Calculated properties

## AlGa5P6 in Cm, -2% axial strain in the [010] direction
PET-MAD-S 1.6 (machine-learned potential) results
mean atomic volume: 20.1 A^3/atom

## S4Ta in P4/mcc
r2SCAN meta-GGA results
mean atomic volume: 18.8 A^3/atom

## wurtzite aluminum phosphide
DFT (PBEsol) results
mean atomic volume: 20.5 A^3/atom

## Au2CaIn in Fm-3m
PET-OMAD-S (machine-learned potential) results
mean atomic volume: 20.5 A^3/atom

## AlGa2InO8Zn2 in Pm
DFT (PBEsol) results
mean atomic volume: 11.0 A^3/atom

## AlBP2 in P-3m1
PBE+D3(BJ) results
mean atomic volume: 14.2 A^3/atom

## Mo4S3Se5 in P3m1, ordered P3m1 structure with 15% unlike-atom pairs
DFT-LDA results
mean atomic volume: 18.6 A^3/atom

## YInAl2O6 in R32, -2% biaxial strain in the (0001) plane
PET-OMAD-S+D3(BJ) (machine-learned potential) results
mean atomic volume: 9.6 A^3/atom

## cubic cadmium selenide in F-43m
DFT (PBEsol) results
mean atomic volume: 28.2 A^3/atom
experiment: CdSe (P63mc): volume 28.05 Å³/atom (diffraction)

## GeMoRuSi in Pmm2
DFT (PBE) results
mean atomic volume: 14.1 A^3/atom

## PtSi2Ti in Pmmm
r2SCAN meta-GGA results
mean atomic volume: 14.1 A^3/atom

## GeIr4Si3 in Pm
DFT (PBEsol) results
mean atomic volume: 14.4 A^3/atom

## Cd5S3Se2 in R3m
DFT-LDA results
mean atomic volume: 25.4 A^3/atom

## tetragonal potassium niobate
optB88-vdW results
mean atomic volume: 13.2 A^3/atom
experiment: volume 12.98 Å³/atom (diffraction)

## B2 RuSc, pressurized to 8 GPa
TPSS results
mean atomic volume: 15.5 A^3/atom
experiment: RuSc (Pm-3m) at ambient pressure: volume 16.43 Å³/atom (diffraction)

## AgCd3O6V in R-3c
PBE+U results
mean atomic volume: 13.5 A^3/atom

## AlMoC in P31m
DFT (PBEsol) results
mean atomic volume: 11.8 A^3/atom

## Al2LaO6Y in R32, +1.2% (0001) biaxial strain
PET-OMAD-S (machine-learned potential) results
mean atomic volume: 10.8 A^3/atom

## Al2GaNP2 in P3m1
PET-OMat-S (machine-learned potential) results
mean atomic volume: 17.7 A^3/atom

## γ-GaSe in R3m, +1.6% biaxial strain in the (0001) plane
SevenNet-0+D3(BJ) (machine-learned potential) results
mean atomic volume: 25.4 A^3/atom
experiment: unstrained GaSe (P63/mmc): volume 24.24 Å³/atom (diffraction)

## KCuH2S2 in P-4m2, at 8 GPa
DFT (PBEsol) results
mean atomic volume: 13.7 A^3/atom

## SiO2 (silica) in Ima2, +1.5% (001) biaxial strain
revPBE+D3 results
remark: doubtful: it relaxed to a cell whose proportions differ from the given one's by over 8%
mean atomic volume: 17.2 A^3/atom
experiment: unstrained SiO2 (P3221): volume 12.57 Å³/atom (diffraction)

## HgSnTe3Zn in P3m1
DFT (PBE) results
mean atomic volume: 37.1 A^3/atom

## ScInAlN3 in Imm2, -1.5% uniaxial strain along [001]
SevenNet-l3i5 (machine-learned potential) results
mean atomic volume: 11.0 A^3/atom